NaCl-type chromium monocarbide, (110) plane strained biaxially by -0.8%
functional: LDA
total magnetic moment per atom: 0.00 Bohr magnetons per atom

Heusler MnCo2Si [Fm-3m]
functional: PBEsol
total magnetic moment per atom: 1.25 Bohr magnetons per atom
experiment: saturation moment per atom 1.25 μB (Heusler L2_1, low temperature magnetometry)

SnCoF6 [No. 148]
functional: r2SCAN+rVV10
total magnetic moment per atom: 0.38 Bohr magnetons per atom

Cr2WNb [No. 225], lattice fixed to that of VWCr2
functional: LAK
total magnetic moment per atom: 0.17 Bohr magnetons per atom

InTi2LaC [No. 123], lattice fixed to that of LaTi2AlC
functional: LDA
total magnetic moment per atom: 0.02 Bohr magnetons per atom

InCo2Ti [No. 225], lattice fixed to that of HfCo2In
functional: LDA
total magnetic moment per atom: 0.24 Bohr magnetons per atom

Al3Cu2Mn [No. 65]
functional: r2SCAN
total magnetic moment per atom: 0.00 Bohr magnetons per atom

Nb2CrCN2 [No. 71], (010) plane strained biaxially by +1.5%
functional: PBEsol
total magnetic moment per atom: 0.00 Bohr magnetons per atom